Calculated properties

Ti2CrRh (P4/mmm); PET-OMat-S (machine-learned potential); softest optical mode frequency at q = 0 (negative if unstable): 157.3 cm-1
Ni2Mn (No. 71); SevenNet-l3i5 (machine-learned potential) (remark: not the ground state); heat of formation: -0.08 eV per atom
Cu2MgSiSe4 (No. 121); hybrid DFT (HSE06); heat of formation: -0.69 eV per atom
PtRuBaO6 (No. 163); hybrid DFT (HSE06); computed bandgap: 0.00 eV
Zn3MgCa4Ge4 (No. 44); SevenNet-0 (machine-learned potential); heat of formation: -0.53 eV per atom
copper carbodiimide (CuCN2) (No. 166), -3% uniaxial strain along [0001]; DFT (r2SCAN); atomic volume: 10.1 Å^3/atom [observed: unstrained CuCN2 (Cmcm): volume 10.86 Å³/atom (diffraction)]
Pb4MgSSe4 (No. 87), +1% biaxial strain in the (001) plane; SG4; atomic volume: 26.7 Å^3/atom
Ge4SF6 (No. 146); hybrid DFT (HSE06); computed lowest direct bandgap: 4.136 eV
Zn2SnPbTe4 (No. 160); mBEEF; DOS within ~0.2 eV of EF: 0.162 states/eV per atom
Sn4Ge5Si5 (No. 160), -2% biaxial strain in the (0001) plane; DFT (r2SCAN); atomic volume: 24.3 Å^3/atom
Ni3Fe3Mn2 (No. 166); DFT (PBEsol) (remark: doubtful); theoretical density: 9.100 g cm⁻³; average nearest-neighbour interatomic distance: 2.398 Å; cell parameter a: 2.438 Å; c: 48.23 Å; mean bond length between the Ni site and its 12 nearest neighbours: 2.462 Å
PdNbTa (No. 129), -3% biaxial strain in the (001) plane; DFT (r2SCAN); cell parameter a: 3.192 Å; c: 9.730 Å; theoretical density: 12.74 g cm⁻³; average nearest-neighbour interatomic distance: 2.719 Å; minimum first-shell coordination distance d_min of Nb: 2.786 Å; longest Nb–neighbour distance in the first coordination sphere: 3.378 Å